At the SCAN level, AgHfZrPd (P4mm) shows a density of states within about 0.4 eV of the Fermi energy of 0.489 states/eV per atom.

At the HSE06 level, Cu₃Ag₃Al₂ (Pmm2) ((1+1) SL) shows an E_f of -0.1 eV atom⁻¹.

According to MS1, TiIr₂ (C2/m) (remark: doubtful: it includes the strain energy of another functional's geometry) has an E_f of -0.8 eV atom⁻¹.

At the PBEsol level, Cu₂GeSe₃ (Cc) shows an average volume per atom of 21 Å³/atom. Experiment gives it a volume of 21.48 Å³/atom (293 K, diffraction).

According to SOGGA, SrFeCoP₂ (I-4m2) has a density of states within about 0.4 eV of the Fermi energy of 0.509 states/eV per atom.

According to r2SCAN, SrPd₂Al (Pmmn) has an E_f of -0.8 eV atom⁻¹.

According to HSE06, SrPt2GeSi (P4/nmm) (remark: doubtful: the cells may differ in a second way, such as a distortion that only some of them made, so their differences needn't come from the stated change) has a density of states within about 0.4 eV of the Fermi energy of 0.359 states/eV per atom.

At the r2SCAN+D3(BJ)-ATM level, ε-Ag3Sn (Pmmn) (remark: doubtful: it includes the strain energy of another functional's geometry) shows an E_f of 0.0 eV atom⁻¹. Experiment gives it a formation enthalpy of -16.7 kJ/mol (ε, 298 K, nominal composition Ag0.744Sn0.256, tin solution calorimetry).

At the HSE06 level, IrGe (Pnma) shows a density of states within about 0.4 eV of the Fermi energy of 0.379 states/eV per atom.

According to LDA, tetragonal FeSi₂ has an E_f of -0.5 eV atom⁻¹. As measured, it has a formation enthalpy of -77.8 kJ/mol, or -0.269 eV/atom (tetragonal).

According to LDA, Cs₂CAs₂ (C2/m) (remark: doubtful: it includes the strain energy of another functional's geometry) has an E_f of 0.1 eV atom⁻¹.

According to r2SCAN+SOC, Ta₂Zn₃Pt₃ (Pmc2₁) ((2+2) SL) has a density of states within about 0.4 eV of the Fermi energy of 0.500 states/eV per atom.